compound, space group, case, method, computed E_g [eV], measured
magnesium metasilicate (MgSiO3), Pna21, -, r²SCAN0, 8.11, "MgSiO3 (enstatite, Pbca): band gap 8.8 eV (300 K, normal-incidence specular reflectance)"
CaNi4Zn, F-43m, -, PBEsol, 0.00, -
Cu3Zn2V2O10, P-3m1, -, r2SCAN, 0.99, -
Rb2NiP2, Cmcm, -, HSE06, 0.00, -
3R-Gd2CBr2, -, -, r²SCAN+rVV10, 0.57, -
KLiBeF4, P31c, -, r2SCAN, 7.79, -
Na2ZnTiO4, P1, -, DD-r²SCANH with spin-orbit coupling, 6.84, -
LiHS, I222, -, r2SCAN, 4.03, -
AgZn2GaTe4, Pmn21, -, r2SCAN, 1.29, -
YKrCl3, Pm-3m, -, HSE06, 5.34, -
PdTaTe5, Cmcm, -, PBE, 0.00, "band gap 0 eV (layered orthorhombic, metallic, no gap)"
Rb2Pd3Se4, Fddd, -, HSE06, 1.64, -
aluminium metaborate (AlB3O6), C2/c, -, r²SCAN+rVV10, 5.69, -
tetragonal zirconium oxide sulfide, -, -, r²SCAN+D4, 1.17, -
Lu2MgTiO6, P21/c, -, r²SCANh, 4.73, -
Cu3AlS4, P-43m, -, HSE06, 0.00, -
TlHgSbTe3, Cmcm, -, HSE06, 0.40, -
Rb2CuAuCl6, I4/mmm, -, HSE06, 0.65, -
lithium orthomolybdate (Li2MoO4), Pmn21, spin-unpolarized, r2SCAN, 4.89, -
ordered Zr0.5Ti0.5In, P4/mmm, -, r2SCAN, 0.00, -
MgS4, C2, -, r²SCAN+rVV10, 2.24, -
BaS, Pm-3m, -, r²SCAN+rVV10, 1.87, BaS (Fm-3m): band gap 4.0 eV
Rb2CoPdF6, Fm-3m, -, r²SCANh, 2.06, -
Cs2PdH4, P42/mnm, -, HSE06, 4.19, -
silver monoiodide (AgI), Cm, -, HSEsol, 1.38, AgI (phase not stated): band gap 2.82 eV
Si3AsP2, P-62m, -, HSE06, 1.48, -
GdLuOsPt, F-43m, -, r2SCAN, 0.00, -
CuPdSe2, Pmna, -, r2SCAN, 0.00, -
Fe4Ni, R-3m, -, r2SCAN, 0.00, -
HeAl2F6, Fd-3m, -, DD-r²SCANH, 16.20, -
MoO2(OH)2, Fmm2, -, r2SCAN, 2.59, -
double perovskite barium magnesium tungstate, -, -, evGW0, 4.93, -